First-principles data

La4Pd12Sb in Im-3m was studied in r²SCAN, where its formation energy equals -0.86 eV per atom.
rhombohedral ThSb2O2(BO3)2 in R-3m was studied in r2SCAN+rVV10, where its formation energy equals -2.40 eV per atom.
Within r²SCAN, orthorhombic MnP2 in Pnnm is found to have a formation energy of -0.40 eV per atom.
Within r2SCAN+rVV10, tetragonal KTi4S8 in I4/m is found to have a formation energy of -1.56 eV per atom.
Within GGA-PBE, tetragonal HfTa2Mo2Re in P4/mmm is found to have a formation energy of -0.20 eV per atom.
Within r²SCAN, tetragonal Nb2MoPd2 in I4/mmm is found to have a formation energy of -0.30 eV per atom.
tetragonal Pt5AlP in P4/mmm was studied in r²SCAN, where its formation energy equals -0.66 eV per atom.
tetragonal Rb3AuBi4 in P-4m2 was studied in GGA-PBE, where its formation energy equals -0.25 eV per atom.
Within r2SCAN+rVV10, hexagonal PrRh2IrB2 in P6222 is found to have a formation energy of -0.71 eV per atom.
Within r2SCAN+rVV10, monoclinic WSeBr4 in Cc is found to have a formation energy of -0.51 eV per atom.
tetragonal CsRbTe in P4/nmm was studied in r2SCAN+rVV10, where its formation energy equals -1.22 eV per atom.
rhombohedral NaTaO3 in R3m was studied in r²SCAN, where its formation energy equals -2.88 eV per atom. Experiment gives NaTaO3 (orthorhombic perovskite, Pnma) a formation enthalpy of -1378 kJ/mol (powder, 298 K, oxide melt solution calorimetry with thermochemical cycle).
Within r²SCAN, SrTlIn in P63mc is found to have a formation energy of -0.53 eV per atom.
tetragonal Cs3Cd2I2Br5 in I4/mmm was studied in GGA-PBEsol, where its formation energy equals -1.28 eV per atom.
Within r²SCAN, monoclinic Na2Nb4O11 in Cm is found to have a formation energy of -2.78 eV per atom.
Within r2SCAN+rVV10, orthorhombic CsPbF3 in Amm2 is found to have a formation energy of -2.73 eV per atom.
Cs2NiBr6 in Fm-3m was studied in r2SCAN+rVV10, where its formation energy equals -1.16 eV per atom.
orthorhombic WFeP in Pnma (spin-unpolarized) was studied in r²SCAN, where its formation energy equals -0.28 eV per atom.
orthorhombic In5Sn3 in Pmma was studied in r²SCAN, where its formation energy equals 0.04 eV per atom.
monoclinic Ag2Nb4O11 in Cc was studied in r²SCAN, where its formation energy equals -2.42 eV per atom.
Within r²SCAN, hexagonal LuHg2 in P6/mmm is found to have a formation energy of -0.37 eV per atom.
Within r²SCAN, trigonal SrMg5As4 in P-3m1 is found to have a formation energy of -0.96 eV per atom.
Within r²SCAN, hexagonal Nb3AsTe3 in P63/m is found to have a formation energy of -0.64 eV per atom.
Within r²SCAN, trigonal LaSnSbO6 in P312 is found to have a formation energy of -2.35 eV per atom.
Within r²SCAN, monoclinic Ba2Bi2O2S3 in C2/m is found to have a formation energy of -1.72 eV per atom.
monoclinic SrLaSn2As in P21/m was studied in r2SCAN+rVV10, where its formation energy equals -1.07 eV per atom.
Within r²SCAN, cubic Na2BaPb in F-43m is found to have a formation energy of -0.38 eV per atom.
trigonal CsAsTeO6 in P312 was studied in r²SCAN, where its formation energy equals -1.42 eV per atom.
Within r2SCAN+rVV10, monoclinic BiBrF2 in P21/m is found to have a formation energy of -1.96 eV per atom.
Within r²SCAN, trigonal Sb5Te4 in P-3m1 is found to have a formation energy of -0.05 eV per atom.
Within r²SCAN, RbKPb2O3 in R32 is found to have a formation energy of -1.38 eV per atom.
rhombohedral NaLa5Ti5O18 in R3 was studied in r²SCAN, where its formation energy equals -3.53 eV per atom.